{"compound": "monoclinic SnS₂O₆F₂", "space_group": "P2₁/c", "method": "r2SCAN+rVV10", "remark": "without LO-TO splitting", "highest zone-center phonon frequency [cm⁻¹]": 1332}
{"compound": "rhombohedral Ta₇Cs₈SbF₄₈", "space_group": "R3̄", "method": "r²SCAN", "remark": "without LO-TO splitting", "highest zone-center phonon frequency [cm⁻¹]": 684}
{"compound": "Na2Sm3O(BO3)3", "space_group": "Cm", "method": "r²SCAN", "remark": "without LO-TO splitting", "highest zone-center phonon frequency [cm⁻¹]": 1396}
{"compound": "cubic ZrO2", "space_group": "Fm-3m", "method": "r²SCAN", "remark": "without LO-TO splitting", "highest zone-center phonon frequency [cm⁻¹]": 575, "measured": "ZrO2 (monoclinic, P21/c): highest zone-centre phonon = 753 cm⁻¹ (powder, Raman spectroscopy)"}
{"compound": "orthorhombic Ti₂ScNaO₆", "space_group": "Pmn2₁", "method": "HSE", "remark": "without LO-TO splitting", "highest zone-center phonon frequency [cm⁻¹]": 822}
{"compound": "orthorhombic NbBeKO₄", "space_group": "Pna2₁", "method": "r²SCAN", "remark": "without LO-TO splitting", "highest zone-center phonon frequency [cm⁻¹]": 964}
{"compound": "orthorhombic WTaAgO₆", "space_group": "Imm2", "method": "r²SCAN", "remark": "without LO-TO splitting", "highest zone-center phonon frequency [cm⁻¹]": 976}
{"compound": "KNO", "space_group": "C2/c", "method": "r²SCAN", "remark": "without LO-TO splitting", "highest zone-center phonon frequency [cm⁻¹]": 1343}
{"compound": "monoclinic SnCs₂Se₃", "space_group": "C2/m", "method": "r2SCAN+rVV10", "remark": "without LO-TO splitting", "highest zone-center phonon frequency [cm⁻¹]": 269}
{"compound": "monoclinic TaScS₄", "space_group": "C2", "method": "r²SCAN", "remark": "without LO-TO splitting", "highest zone-center phonon frequency [cm⁻¹]": 377}
{"compound": "rhombohedral SnKAs", "space_group": "R3m", "method": "HSE06+D3", "remark": "without LO-TO splitting", "highest zone-center phonon frequency [cm⁻¹]": 230}
{"compound": "tetragonal Na₂BF₅", "space_group": "I4₁/amd", "method": "r2SCAN+rVV10", "remark": "without LO-TO splitting", "highest zone-center phonon frequency [cm⁻¹]": 1084}
{"compound": "monoclinic C₂HN₃", "space_group": "Cc", "method": "r²SCAN", "remark": "without LO-TO splitting", "highest zone-center phonon frequency [cm⁻¹]": 3378}
{"compound": "triclinic Sn₄In₃P₃S₄", "space_group": "P1", "method": "r2SCAN+rVV10", "remark": "without LO-TO splitting", "highest zone-center phonon frequency [cm⁻¹]": 345}
{"compound": "cubic perovskite PaKO₃", "method": "r²SCAN", "remark": "without LO-TO splitting", "highest zone-center phonon frequency [cm⁻¹]": 439}
{"compound": "hexagonal TaThLaO₆", "space_group": "P6̄2c", "method": "r²SCAN", "remark": "without LO-TO splitting", "highest zone-center phonon frequency [cm⁻¹]": 766}